* wurtz-stannite CdCu2SiS4: DFT (r2SCAN) cell length a 7.611 Å, unit-cell parameter b 6.440 Å, c 6.239 Å [measured: a = 7.609, b = 6.481, c = 6.249 Å (single crystal, 296 K, single-crystal XRD, on the paper's own axes)]
* M'-YTaO4 in P2/c: DFT (r2SCAN) E_f -3.57 eV/atom [measured: formation enthalpy -2067 kJ/mol (M' monoclinic, powder, 298 K, oxide melt solution calorimetry with literature oxide enthalpies)]
* xenotime ytterbium orthophosphate: r2SCAN+rVV10 (remark: with HSE06's ε∞) highest zone-center phonon frequency with LO-TO splitting 1217 cm^-1
* FeV2O4 in Fd-3m: DFT-PBEsol E_f -1.95 eV/atom
* B2 cesium iodide: DFT (r2SCAN) C33 24.2 GPa, C44 6.6 GPa, C66 6.6 GPa [measured: C44 6.3 GPa (CsCl type, single crystal, 298 K)]
* lead sesquioxide (Pb2O3) in #14: DFT-PBE atomic volume 16.3 Å³ per atom [measured: volume 15.28 Å³/atom (diffraction)]
* alpha-tungsten monoboride in #141: revPBE+D3 atomic volume 10.1 Å³ per atom [measured: volume 10.27 Å³/atom (diffraction)]
* CaF2 in Fm-3m: AM05 C33 160 GPa, C44 30.9 GPa, C66 30.9 GPa [measured: C44 33.9 GPa (fluorite, single crystal, 298 K), C66 33.8 GPa (fluorite, single crystal)]
* cubic silicon nitride: vdW-DF-cx cell length a 7.764 Å [measured: a = 7.8 Å (γ, powder, X-ray diffraction)]
* chromium tetraphosphide (CrP4) in #15: B3LYP site-resolved spin magnetic moment of Cr 1.82 μ_B
* gray antimony (Sb): PBE0, Reuss's bound, as under hydrostatic pressure bulk modulus K 31 GPa [measured: bulk modulus 38.3 GPa (measurement temperature between 1 and 300 K)]
* δ-SnAu: vdW-DF-cx E_f -0.17 eV/atom [measured: formation enthalpy -30.5 kJ/mol (at 273 K, by metal solution calorimetry)]
* cubic calcium titanium oxide: PET-MAD (a learned potential that was trained on r2SCAN), at its own relaxed structure and not DFT's atomic volume 11.4 Å³ per atom [measured: CaTiO3 (Pnma): volume 11.18 Å³/atom (diffraction)]
* Ba2BiInS5 in Cmc21: RPBE cell length a 4.246 Å, unit-cell parameter b 18.893 Å, c 13.241 Å [measured: a = 4.253, b = 18.252, c = 12.685 Å (293 K, diffraction, on the paper's own axes)]
* Rb2In2Te6O16 in #2: rev-vdW-DF2 computed E_gap 2.96 eV
* Ca3Cr2Si3O12 in Ia-3d: PBE+U bulk modulus K 142 GPa [measured: bulk modulus 162 GPa (uvarovite, powder, isothermal, static compression)]